Calculations on the (001) surface plane of tetragonal Co4FeMn3 [P4/mmm, no. 123] with RPBE yield an E_ad of N using RPBE of -1.34 eV.
Calculations on a neutral O vacancy in Cd3V2O8 [P21] with r²SCAN yield a change in total supercell magnetisation on introducing a vacancy of 0.00 μ_B.
Calculations on a neutral vacant lead site in triclinic Pb2Se5 [P1, no. 1] with r2SCAN+rVV10 yield a change in total supercell magnetisation on introducing a vacancy of 0.00 μ_B.
With PBEsol+U+V, we obtain for Cu2NiTeO6 [I212121] (element: Cu) an average Hubbard interaction ⟨U⟩ by the linear-response (LR) method of 9.37 eV, a metal–ligand Hubbard ⟨V⟩ (LR) of 0.88 eV and a d character of the VBM (PBEsol+U+V) of 11 %.
Calculations on double perovskite SnMgLa2O6 with a hybrid's calculation of manganese's light (HSE06 ΔSCF on r2SCAN+U's structure, scaled to measurement) yield a photon energy of Mn(II) emission of 1.728 eV.
With G₀W₀@r2SCAN, we obtain for monoclinic vanadyl arsenate [P21/c, no. 14] (start: r²SCAN) a lowest direct r2SCAN+G0W0 bandgap of 4.41 eV and a smallest vertical gap minus band gap by single-shot GW on r2SCAN orbitals of 0.02 eV.
With r2SCAN+U, we obtain for monoclinic Ti2Ga2Mg2O9 [Cc, no. 9] (spin-restricted) a V/N of 10.0 Å³/atom.
With r²SCAN, we obtain for cubic HfRh2Si [Fm-3m, no. 225] a density ρ of 11.46 g cm⁻³, a formation energy with respect to competing phases of 220 meV atom⁻¹, a cohesive energy of 6.32 eV/atom and an electronic density of states at the Fermi level N(E_F) of 0.86 per eV per atom.
Calculations on ThTi2O6 [C2/m] with r²SCAN yield a self-trapped electron level depth of 1.06 eV, a stabilization energy due to electron self-trapping of 0.36 eV and a Ti-site electron polaron level below the conduction band edge of 1.06 eV.
Calculations on langasite-type SnGa5La3O14 with HSE06 yield a calculated VBM–CBM gap of 5.18 eV. In experiments on it, the band gap is 4.6 eV (langasite family).
Calculations on the (001) surface plane of triclinic Ir6Y17LuO36 [P1, no. 1] with r²SCAN yield a γ_surf of 1.34 J m-2.
Calculations on orthorhombic Sc5Sb3 [Pnma, no. 62] with r2SCAN+rVV10 (remark: the magnetic order is undecided) yield a maximum on-site magnetic moment of 0.20 μ_B, a net magnetization of 0.00 T, a magnitude of the spin polarization at the Fermi level of 0.00 % and an energy gain of the FM state over the most stable alternative spin configuration of -2 meV per magnetic atom.
Calculations on the (0001) surface plane of hexagonal Al5Mn2 [P63/mmc, no. 194] with r²SCAN yield a r2SCAN molecular adsorption energy of N2 of -0.74 eV.
Calculations on rhombohedral CaSr4Cl10 [R-3m, no. 166] with r²SCAN yield a STH binding energy of 1.233 eV and a single-particle level of the hole polaron measured from the VBM of 3.10 eV.
With GGA-PBEsol, we obtain for the (111) surface of C15 CaPt2 [Fd-3m] a γ_surf of 1.49 J m-2.
With r2SCAN+rVV10, we obtain for Na2HfSe3 [C2/m] a V/N of 23.3 Å³/atom.
With r2SCAN+rVV10, we obtain for the (100) surface of Y4Se5S [C2/m] a γ_surf of 0.55 J m-2.
Calculations on V11Cr4 [P42/mnm] with r²SCAN yield a compression modulus of 214 GPa.
With r²SCAN, we obtain for orthorhombic Rh4Mo3 [Immm, no. 71] (remark: 56% if the elements aren't told apart) a relative area of the most exposed facet family in the Wulff construction of 33.2 %.
Calculations on the (001) surface plane of tetragonal VZrN [P4/nmm, no. 129] with r²SCAN yield a γ_surf of 1.47 J m-2.
Calculations on monoclinic TlHP2O7 [P21/c, no. 14] with r2SCAN+rVV10 yield a G of 24 GPa and an E of 62 GPa.
Calculations on tetragonal calcium tungstate with r2SCAN+U yield a compression modulus of 85 GPa. Measurements on it find a bulk modulus of 78 GPa.
With r²SCAN, we obtain for orthorhombic RhHoO3 (remark: 4f moments left out) a net spin moment of 0.00 μB per atom.
Calculations on monoclinic Mg4Cu8Ge4Te15Cl [Cm, no. 8] with GGA-PBEsol yield a G of 14 GPa and an E of 38 GPa.